Calculated properties

* RuNiSi₄ in P4/mmm: PBE enthalpy of formation -0.34 eV per atom
* PtIrNi₂Si₄ in Pm: vdW-DF2 enthalpy of formation -0.35 eV per atom
* GaS in P6₃mc: PET-MAD-S 1.6+D3(BJ) (machine-learned potential) enthalpy of formation -0.85 eV per atom; vs experimental value: GaS (P63/mmc): formation enthalpy = -46.4 kcal/mol (298 K, combustion calorimetry)
* TiSi₃O₈ in Immm: r2SCAN+rVV10 (remark: doubtful: it includes the strain energy of another functional's geometry) enthalpy of formation -3.02 eV per atom
* MgSiO₃ in C2/m: RPBE (remark: doubtful: it includes the strain energy of another functional's geometry) enthalpy of formation -2.54 eV per atom; vs experimental value: MgSiO3 (I): formation enthalpy = -1548.9 kJ/mol (298.15 K, HF solution calorimetry)
* ZrVCN in P4/mmm: PBEsol (remark: doubtful) enthalpy of formation -1.05 eV per atom
* MgZn₃Se₄ in Pmm2: MACE-MPA-0 (machine-learned potential) enthalpy of formation -0.85 eV per atom
* La₂ZnO₄ in Cmce: SCAN (remark: doubtful: it includes the strain energy of another functional's geometry) enthalpy of formation -3.13 eV per atom
* Cd2SeTe in P3m1: revTPSS enthalpy of formation -0.44 eV per atom
* Al₃P₂As in P3m1: r2SCAN+D3(BJ) enthalpy of formation -0.68 eV per atom
* Rh₂Bi in Fm3̄m: rSCAN enthalpy of formation 0.08 eV per atom
* Na₂Li₂OS in R3̄m: PBEsol enthalpy of formation -1.14 eV per atom
* moganite (SiO₂): PBEsol enthalpy of formation -2.77 eV per atom; vs experimental value: SiO2 (P3221): formation enthalpy = -910.6 kJ/mol (298.15 K, CODATA key value)
* Mg3Si2GeAs6 in P31m: MACE-MPA-0 (machine-learned potential) enthalpy of formation -0.18 eV per atom
* C₂Ge₅Si₅ in P3m1: LDA (remark: doubtful: it includes the strain energy of another functional's geometry) enthalpy of formation 0.40 eV per atom
* Mg₂SSe in F4̄3m: PET-OMat-S (machine-learned potential) enthalpy of formation -1.33 eV per atom
* Mn4Sn2CN in P-3m1: PBE (remark: doubtful: it includes the strain energy of another functional's geometry) enthalpy of formation 0.00 eV per atom
* HfTiN₂ in P4/mmm: PBEsol enthalpy of formation -1.92 eV per atom
* Al4C2Si in R3m: PET-OMat-S (machine-learned potential) enthalpy of formation 0.16 eV per atom
* In₃Al₂AsSb₄ in R3m: PBEsol enthalpy of formation -0.09 eV per atom
* rock-salt AlP: LDA enthalpy of formation -0.38 eV per atom; vs experimental value: AlP (F-43m): formation enthalpy = -39.3 kcal/mol, or -0.852 eV/atom (298 K)
* CoNiB₂ in P4/mmm: LDA enthalpy of formation -0.10 eV per atom
* O3-NiO₂: LDA enthalpy of formation -0.93 eV per atom
* AgIn3 in P63/mmc: LDA (remark: doubtful: it includes the strain energy of another functional's geometry) enthalpy of formation 0.12 eV per atom